{"compound": "wurtzite beryllium sulfide", "space_group": "P63mc", "method": "PBE0", "computed band gap [eV]": 5.4, "experiment": "BeS (F-43m): band gap = 5.5 eV"}
{"compound": "Th2S3-type titanium(III) oxide", "system": "+3% biaxial strain in the (001) plane, other dimensions held", "method": "DFT-PBE", "remark": "doubtful: the gap is so narrow that the bands may be crossed or inverted", "computed band gap [eV]": 0.1, "experiment": "unstrained Ti2O3 (corundum, R-3c): band gap = 0.1 eV (earlier experiment)"}
{"compound": "Ga4SbP3As2", "space_group": "Cm", "system": "+1% biaxial strain in the (001) plane", "method": "GLLB-SC", "computed band gap [eV]": 0.5}
{"compound": "Cr4OSe3Cl4", "space_group": "Pmm2", "system": "on the lattice of Cr4OS3Cl4", "method": "DFT-PBE", "computed band gap [eV]": 0.0}
{"compound": "LaLuAl2O6", "space_group": "Pmma", "method": "PBE+D3(BJ)", "computed band gap [eV]": 4.2}
{"compound": "KYHf2O6", "space_group": "P4/mmm", "method": "HSE06@PBE", "computed band gap [eV]": 4.9}
{"compound": "Ga2B3P5", "space_group": "Imm2", "system": "+2.4% uniaxial strain along [001], other dimensions held", "method": "HSE06@PBE", "computed band gap [eV]": 1.0}
{"compound": "Ga2S2Te", "space_group": "I41md", "method": "r2SCAN+rVV10", "computed band gap [eV]": 2.4}
{"compound": "MgAl2SnO6", "space_group": "P-3m1", "method": "LDA (VWN)", "remark": "doubtful: the gap is so narrow that the bands may be crossed or inverted", "computed band gap [eV]": 0.0}
{"compound": "KScHf2O6", "space_group": "Amm2", "method": "r2SCAN0", "computed band gap [eV]": 6.3}
{"compound": "HgZn3Te4", "space_group": "Amm2", "system": "-3% uniaxial strain along [010]", "method": "DFT (LDA)", "computed band gap [eV]": 0.7}
{"compound": "Ga8Te3Se3S2", "space_group": "Pm", "method": "HSE06@PBE", "computed band gap [eV]": 1.1}
{"compound": "TaNbO5", "space_group": "Pmn21", "system": "+0.5% uniaxial strain along [010]", "method": "DFT (LDA)", "computed band gap [eV]": 2.0}
{"compound": "Ge5Si3", "space_group": "P3m1", "method": "DFT-PBEsol", "remark": "doubtful: the gap is so narrow that the bands may be crossed or inverted", "computed band gap [eV]": 0.1}
{"compound": "MgS (magnesium sulfide)", "space_group": "P63mc", "system": "-0.75% biaxial strain in the (11-20) plane", "method": "hybrid DFT (HSE06)", "computed band gap [eV]": 4.6}
{"compound": "β-silicon nitride", "system": "-1.6% biaxial strain in the (0001) plane", "method": "GFN1-xTB (tight binding)", "computed band gap [eV]": 5.3, "experiment": "unstrained Si3N4 (amorphous): band gap = 5.0 eV (298 K)"}
{"compound": "SrAl2ZrO6", "space_group": "P4/mmm", "method": "DFT (r2SCAN)", "computed band gap [eV]": 2.1}
{"compound": "CoPt2NiAl4", "space_group": "Amm2", "system": "+3% biaxial strain in the (001) plane", "method": "DFT (r2SCAN)", "computed band gap [eV]": 0.0}
{"compound": "HfZrO4 (HZO)", "space_group": "P4/mmm", "method": "HSE06@PBE", "computed band gap [eV]": 5.2}
{"compound": "P2Se5 (phosphorus pentaselenide)", "space_group": "Fdd2", "system": "+2.4% biaxial strain in the (100) plane, other dimensions held", "method": "PBE+rVV10L", "computed band gap [eV]": 0.5}
{"compound": "InBiSTe2", "system": "nanosheet", "method": "DFT-PBE", "computed band gap [eV]": 0.6}
{"compound": "La2Sb", "space_group": "I4/mmm", "system": "-1% biaxial strain in the (001) plane", "method": "DFT-PBE", "computed band gap [eV]": 0.0, "experiment": "unstrained La2Sb (I4/mmm): band gap = 0 eV (a metal, no gap)"}
{"compound": "HfSn3O8", "space_group": "Cmmm", "method": "hybrid DFT (HSE06)", "computed band gap [eV]": 3.6}
{"compound": "AlNbO4 (aluminum niobate)", "space_group": "P-4m2", "system": "at 4 GPa", "method": "mBJ", "computed band gap [eV]": 3.0}